Simulation summary

1. hexagonal Ba3BO3As [#194]: hybrid DFT (HSE06) calculated band gap 2.3 eV
2. tetragonal InAgTe2 [#122]: HSE06+D3 calculated band gap 1.1 eV; vs lab value: band gap = 0.96 eV (chalcopyrite)
3. rhombohedral AlZnSbTe [#160]: evGW0 calculated band gap 2.4 eV
4. triclinic La3CI5 [#2]: G0W0 with spin-orbit coupling calculated band gap 0.7 eV
5. rhombohedral Al2ScCON [#166]: GW (G0W0 from r2SCAN) calculated band gap 1.4 eV
6. Mg4CdS5 [R3m]: DD-r2SCANH with spin-orbit coupling calculated band gap 4.3 eV
7. HfGeTe4 [Cmc21]: hybrid DFT (HSE06) calculated band gap 0.8 eV; vs lab value: optical gap = 0.6 eV (assuming an indirect gap, at room temperature, from a Tauc plot of absorption)
8. tetragonal ZnCuAgSiTe4 [#82]: DD-r2SCANH with spin-orbit coupling calculated band gap 0.8 eV